r2SCAN run on Ta3W3N4 (space group P4mm) finished: volume = 11.6 Å³ per atom
HSE06 run on zirconium cobalt arsenide Zr2CoAs4 (space group P-4m2) finished: calculated band gap = 0.00 eV
MS1 run on Pb3S2Se (space group Immm) finished: volume = 27.6 Å³ per atom
PBEsol run on Cd5S3Te2 (space group I-4m2) (remark: without LO-TO splitting) finished: highest zone-center phonon = 266 cm⁻¹
HSE06 run on MoNbCN (space group R3m), external pressure of 2.5 GPa finished: volume = 10.5 Å³ per atom
PBEsol+SOC run on FeAlB2O6 (space group R-3) (remark: not the ground state) finished: largest spin moment on one atom = 4.055 μB, largest orbital moment on one atom, in size = 0.018 μB
PBEsol run on InFeCl6 (space group P-1) finished: magnetic moment = 0.00 μB per atom
r²SCAN+SOC run on calcium palladium fluoride CaPdF6 (space group Fm-3m) finished: calculated band gap = 2.50 eV
r2SCAN run on LuHfPd2 intermetallic (space group Pm) finished: density of states within about 0.4 eV of the Fermi level = 0.568 states/eV per atom, energy of mixing from LuPd and HfPd in the Cmcm structure = 21.04 meV/atom
HISS+SOC run on barium tantalum oxide BaTaO3 (space group P4/mmm) finished: calculated band gap = 0.00 eV
r²SCAN+rVV10 run on InAuSn (space group F-43m) finished: formation energy = -0.20 eV per atom
PET-MAD-S 1.6 (machine-learned potential) run on Ga2Te5 (space group I4/m), +2.4% biaxial strain in the (001) plane finished: mean lattice thermal conductivity at 300 K = 2.317 W/(m K), lattice thermal conductivity across the c axis at 300 K = 1.968 W/(m K), lattice thermal conductivity along the c axis at 300 K = 3.014 W/(m K), mean lattice thermal conductivity at 300 K with a single isotope of each element = 2.354 W/(m K)
HSE06 run on Ba2Ca2GaSn (space group P-1) finished: calculated band gap = 0.00 eV
M06-SX run on sodium actinium yttrium sulfide Na2AcYS4 (space group P2/m), external pressure of 1.5 GPa finished: calculated band gap = 3.60 eV
LDA run on RbAgHfF6 (space group P312) (remark: without LO-TO splitting) finished: highest zone-center phonon = 599 cm⁻¹
r2SCAN run on beryllium lead zinc telluride BePb2Zn2Te5 (space group R3m) finished: calculated band gap = 0.28 eV
GAM run on Y4SiGe3 (space group Cm) finished: calculated band gap = 0.00 eV
r2SCAN run on YAl2 (space group P6/mmm), +1% biaxial strain in the (0001) plane finished: density of states within about 0.2 eV of the Fermi level = 0.390 states/eV per atom, mean Fermi velocity = 6.205 10⁵ m/s, mean in-plane stress, positive in tension = 1.468 GPa
GW (G0W0 from PBE) run on La2CuSbS5 (space group Ima2) finished: calculated smallest direct gap = 2.572 eV; vs experiment: band gap 2.06 eV
PET-OMat-S (machine-learned potential) run on CuBa2SeO6 (space group Fm-3m) (remark: without LO-TO splitting) finished: highest zone-center phonon = 452 cm⁻¹
HSE06 run on BaMgGa3 intermetallic (space group F222) finished: density of states within about 0.4 eV of the Fermi level = 0.287 states/eV per atom
HSE06 run on BaPdSn3 intermetallic (space group Fmm2) finished: density of states within about 0.4 eV of the Fermi level = 0.348 states/eV per atom
PBEsol run on CdPbBaO2Cl2 (space group Cm), constrained to the SrPbCdO2Cl2 lattice finished: lowest optical phonon at the zone centre (negative if imaginary) = 59.45 cm⁻¹, mean electronic relative permittivity = 4.525, long-wavelength refractive index (mean over directions) = 2.127
r2SCAN run on indium gallium aluminum antimonide In2GaAlSb4 (space group P3m1) finished: density of states within about 0.2 eV of the Fermi level = 0.022 states/eV per atom